{"formula": "MgY2GeO6", "sg": "P2_1/c", "xc": "HSEsol", "theoretical least direct gap [eV]": 6.96, "density [g/cm³]": 5.78, "energy above competing phases [meV/atom]": -11}
{"formula": "Al2GeSiS6", "sg": "Cc", "xc": "HSE06 hybrid DFT", "theoretical least direct gap [eV]": 3.67, "theoretical band gap with spin-orbit coupling [eV]": 3.53}
{"formula": "BaCdH4 (barium cadmium hydride)", "sg": "Pnma", "xc": "HSE06 hybrid DFT", "theoretical least direct gap [eV]": 3.49}
{"formula": "Ti8Hf3GdO23F", "sg": "P1", "xc": "r²SCANh", "theoretical least direct gap [eV]": 4.61, "density [g/cm³]": 5.79, "energy above competing phases [meV/atom]": 36}
{"formula": "La(SH)2Cl", "sg": "P21/m", "xc": "HSE06 hybrid DFT", "theoretical least direct gap [eV]": 3.73}
{"formula": "silver chromium diselenide", "sg": "R3m", "xc": "HSE06 hybrid DFT", "theoretical least direct gap [eV]": 1.93, "theoretical band gap with spin-orbit coupling [eV]": 1.10, "experiment": "band gap = 0.5 eV (ordered layered phase, single crystal, optical conductivity from reflectivity); AgCrSe2 (R3m): smallest direct gap = 0.84 eV (film, 100 nm, optical absorption edge)"}
{"formula": "UMgO2Cl4", "sg": "C2/m", "xc": "HSE06 hybrid DFT", "theoretical least direct gap [eV]": 3.74, "theoretical band gap with spin-orbit coupling [eV]": 3.46}
{"formula": "Sr5CuIr4O18 (strontium copper iridium oxide)", "sg": "P1", "xc": "HSE06 hybrid DFT", "theoretical least direct gap [eV]": 2.00}
{"formula": "Li6TeS2", "sg": "I4/mmm", "xc": "HSE06 hybrid DFT", "theoretical least direct gap [eV]": 3.45, "theoretical band gap with spin-orbit coupling [eV]": 3.03, "density [g/cm³]": 2.46, "energy above competing phases [meV/atom]": 38}
{"formula": "Ba3O2Te", "sg": "I4/mmm", "xc": "r²SCAN+rVV10", "theoretical least direct gap [eV]": 2.38}
{"formula": "Ni5MnO6 (nickel manganese oxide)", "sg": "P3_112", "xc": "r²SCAN+U", "theoretical least direct gap [eV]": 2.51}
{"formula": "RbThSnP3 (rubidium thorium tin phosphide)", "sg": "Cmcm", "xc": "HSE06 hybrid DFT", "theoretical least direct gap [eV]": 1.08, "theoretical band gap with spin-orbit coupling [eV]": 1.07}
{"formula": "bismuth orthoniobate", "sg": "Cmc2_1", "xc": "HSE06 hybrid DFT", "theoretical least direct gap [eV]": 3.93, "experiment": "BiNbO4 (P-1): band gap = 3.36 eV (powder, diffuse reflectance)"}
{"formula": "MgCs2GeTe2S2", "sg": "P-42_1m", "xc": "HSEsol", "theoretical least direct gap [eV]": 2.41, "theoretical band gap with spin-orbit coupling [eV]": 2.17, "density [g/cm³]": 4.30, "energy above competing phases [meV/atom]": 96}
{"formula": "WCoGdNaO6", "sg": "P2_1", "xc": "HSE06 hybrid DFT", "theoretical least direct gap [eV]": 3.81, "density [g/cm³]": 7.39, "energy above competing phases [meV/atom]": 9}
{"formula": "La2Te3O12", "sg": "C2/c", "xc": "HSE06 hybrid DFT", "theoretical least direct gap [eV]": 4.40, "theoretical band gap with spin-orbit coupling [eV]": 4.35, "density [g/cm³]": 5.46, "energy above competing phases [meV/atom]": 48}
{"formula": "C3O6BCl3", "sg": "R3", "xc": "HSE06 hybrid DFT", "theoretical least direct gap [eV]": 6.39}
{"formula": "Sr3Bi2Al2O3 (strontium bismuth aluminum oxide)", "sg": "P3", "xc": "r²SCANh", "theoretical least direct gap [eV]": 1.60, "theoretical band gap with spin-orbit coupling [eV]": 1.16, "density [g/cm³]": 4.78, "energy above competing phases [meV/atom]": 126}
{"formula": "CrRhO3 (chromium rhodium oxide)", "sg": "R-3", "xc": "r²SCANh", "theoretical least direct gap [eV]": 3.03, "density [g/cm³]": 6.70, "energy above competing phases [meV/atom]": 26}
{"formula": "aluminium tantalate", "sg": "P4_2/n", "xc": "HSE06 hybrid DFT", "theoretical least direct gap [eV]": 5.35}
{"formula": "Mg2HfSn3I14 (magnesium hafnium tin iodide)", "sg": "P1", "xc": "HSE06 hybrid DFT", "theoretical least direct gap [eV]": 2.46, "density [g/cm³]": 4.33}
{"formula": "Te2SO7", "sg": "Pmn2_1", "xc": "HSE06 hybrid DFT", "theoretical least direct gap [eV]": 5.01}
{"formula": "ordered Mg0.2Cd0.8Te", "sg": "I-4m2", "xc": "HSE06 hybrid DFT", "theoretical least direct gap [eV]": 1.85, "theoretical band gap with spin-orbit coupling [eV]": 1.56}
{"formula": "In2Cr3O12 (indium chromium oxide)", "sg": "P2_1/c", "xc": "HSE06 hybrid DFT", "theoretical least direct gap [eV]": 3.97}
{"formula": "orthorhombic Sb2Se3", "sg": "Pnma", "xc": "r²SCAN+rVV10", "theoretical least direct gap [eV]": 1.14, "experiment": "smallest direct gap = 1.17 eV (orthorhombic, 298 K)"}
{"formula": "3R-MoS2", "sg": "R3m", "xc": "HSE06 hybrid DFT", "theoretical least direct gap [eV]": 2.14}
{"formula": "tungsten hexaazide", "sg": "P-3", "xc": "HSE06+D3", "theoretical least direct gap [eV]": 2.85, "theoretical band gap with spin-orbit coupling [eV]": 2.78, "density [g/cm³]": 2.52, "energy above competing phases [meV/atom]": 772}
{"formula": "K2SnCl4·H2O", "sg": "Pnma", "xc": "HSE06 hybrid DFT", "theoretical least direct gap [eV]": 4.31, "theoretical band gap with spin-orbit coupling [eV]": 4.24}
{"formula": "Tl2OsO5 (thallium osmium oxide)", "sg": "P2_1/c", "xc": "HSE06 hybrid DFT", "theoretical least direct gap [eV]": 1.27}
{"formula": "ScCeLaPN5", "sg": "Fmmm", "xc": "r2SCAN meta-GGA", "theoretical least direct gap [eV]": 0.95}
{"formula": "BaY2F8", "sg": "C2/m", "xc": "HSE06 hybrid DFT", "theoretical least direct gap [eV]": 9.58, "theoretical band gap with spin-orbit coupling [eV]": 9.50}
{"formula": "K-Mg-Sn compound K2MgSn", "sg": "P6_3/mmc", "xc": "HSE06 hybrid DFT", "theoretical least direct gap [eV]": 0.14, "theoretical band gap with spin-orbit coupling [eV]": 0.00}